Calculated properties

[PET-MAD-S 1.6+D3(BJ) (machine-learned potential)] germanium tetrafluoride (#15): atomic volume = 13.8 Å^3/atom; vs measured: GeF4 (I-43m): volume 16.50 Å³/atom (diffraction)
[PET-OMat-S+D3(BJ) (machine-learned potential)] C2H6Cl5SeTa (Cmc21), -1% biaxial strain in the (001) plane: atomic volume = 17.1 Å^3/atom
[PBEsol] Nb₂VN₃ (#155): atomic volume = 10.0 Å^3/atom
[rev-vdW-DF2] TiSn2Se6 (R-3): atomic volume = 24.7 Å^3/atom
[r2SCAN] GaAlAs2 (P3m1): atomic volume = 22.8 Å^3/atom
[rev-vdW-DF2] β-As2Te3 (R-3m), +0.8% uniaxial strain along [0001]: atomic volume = 28.2 Å^3/atom; vs measured: unstrained As2Te3 (C2/m): volume 28.35 Å³/atom (300 K, diffraction)
[r2SCAN] Ba₂PtNiZn₆ (#225): atomic volume = 22.1 Å^3/atom
[MACE-MPA-0 (machine-learned potential)] InCoS₂ (#194): atomic volume = 19.3 Å^3/atom